Computed values

1. HgBr2 [P42/nmc, No. 137], -2% biaxial strain in the (001) plane: HSE06@PBE theoretical band gap 2.44 eV [measured: unstrained HgBr2 (Cmc21): band gap 3.3 eV]